First-principles data

Q: What does HSE06 give for AgScSe2 in C2/m, monoclinic (lattice parameters set to ScAgS2 values)?
A: The theoretical band gap is 0.72 eV.

Task: estimate the r2SCAN result for FePtRhV in Pmmm, orthorhombic (remark: doubtful).
Answer: theoretical band gap 0.00 eV

Task: estimate the r2SCAN+SOC result for Hf7TiN4 in Imm2.
Answer: theoretical band gap 0.00 eV

Task: estimate the r2SCANh result for GeSi6Sn in P-42m, tetragonal (+1.2% (001) biaxial strain).
Answer: theoretical band gap 0.82 eV

Task: estimate the HISS result for As2GaIn2N in I-4m2, tetragonal.
Answer: theoretical band gap 0.00 eV

Q: What does HSEsol give for CrHf4 in I4/m, tetragonal (lattice parameters set to Ta4Cr values)?
A: The theoretical band gap is 0.00 eV.

Task: estimate the rVV10 result for CdI2-type tin diselenide (remark: doubtful: the gap is so narrow that the bands may be crossed or inverted).
Answer: theoretical band gap 0.14 eV
As measured, it has a band gap of 1.0 eV.

Task: estimate the LDA result for HgGaBr in P3m1 (on the lattice of HgGaCl).
Answer: theoretical band gap 0.00 eV

Task: estimate the HSE12s result for CrV8W3 in C2/m, monoclinic.
Answer: theoretical band gap 0.00 eV

Task: estimate the HSE06 result for 4H-silicon carbide in P63mc, hexagonal (-1% (10-10) biaxial strain).
Answer: theoretical band gap 3.13 eV
When unstrained SiC (4H, P63mc) is measured, the band gap is 3.2 eV (298 K).

Q: What does PBE0 give for MgPb4S5 in Immm, orthorhombic?
A: The theoretical band gap is 1.46 eV.

Q: What does HSE06 give for Cd3MgS4 in C2/m, monoclinic?
A: The theoretical band gap is 1.53 eV.

Task: estimate the PBEsol+DMFT result for Pd7Sn in Fm-3m, cubic.
Answer: theoretical band gap 0.00 eV

Q: What does TM give for Al5As4N in Imm2, orthorhombic (lattice parameters set to Ga5NAs4 values) (remark: doubtful: the gap is so narrow that the bands may be crossed or inverted)?
A: The theoretical band gap is 0.08 eV.

Task: estimate the PBEsol result for PbZn5 in R32, rhombohedral.
Answer: theoretical band gap 0.00 eV

Task: estimate the HSE06 result for Ag2BaS2SiTe2 in C2, monoclinic.
Answer: theoretical band gap 1.72 eV

Task: estimate the LDA result for hexagonal GaTe in P63/mmc (remark: doubtful: the gap is so narrow that the bands may be crossed or inverted).
Answer: theoretical band gap 0.02 eV
In the lab, GaTe (P63/mmc) shows a smallest direct gap of 1.45 eV (film, optical transmission).

Task: estimate the HSE06 result for Hf2W in C2/m, monoclinic.
Answer: theoretical band gap 0.00 eV

Q: What does HSE06 give for AlAs4B2In in Pmm2, orthorhombic?
A: The theoretical band gap is 0.80 eV.

Q: What does r2SCAN give for AlIn3N4 in Pm-3m, cubic?
A: The theoretical band gap is 1.05 eV.

Task: estimate the r2SCAN+D3(BJ) result for BiK2S4Y in P2/m, monoclinic.
Answer: theoretical band gap 2.50 eV

Task: estimate the HISS result for AgCuMnSiTe4 in I-4, tetragonal (lattice parameters set to CuAgHgSiTe4 values).
Answer: theoretical band gap 1.63 eV

Task: estimate the HSE06+D3 result for O3-nickel dioxide.
Answer: theoretical band gap 2.67 eV

Q: What does r2SCAN give for magnesium chromate in Cmcm, orthorhombic?
A: The theoretical band gap is 2.43 eV.

Q: What does PBEsol give for Cd2CsKPo2S in Cm, monoclinic?
A: The theoretical band gap is 0.97 eV.

Task: estimate the PBEsol result for Ir4La2Nb3Ta in C222, orthorhombic.
Answer: theoretical band gap 0.00 eV

Task: estimate the HSE06 result for Al2N4ZnZr in Pm, monoclinic.
Answer: theoretical band gap 3.68 eV

Q: What does vdW-DF-cx give for AlCuNiTi in F-43m, cubic (at a pressure of 8 GPa)?
A: The theoretical band gap is 0.00 eV.

Task: estimate the SCAN result for GeSn in P-6m2, hexagonal (uniaxial strain ε = -3% along [0001]).
Answer: theoretical band gap 0.00 eV

Q: What does HSE06 give for AlZn3 in Imm2, orthorhombic?
A: The theoretical band gap is 0.00 eV.

Task: estimate the evGW0@r2SCAN result for beta-Ga2O3 in C2/m (+2% uniaxial strain along [010], other dimensions held).
Answer: theoretical band gap 4.49 eV
When unstrained Ga2O3 (C2/m) is measured, the band gap is 4.85 eV (300 K).

Task: estimate the HSE06 result for Ca3F2Sn in Cmcm, orthorhombic.
Answer: theoretical band gap 1.45 eV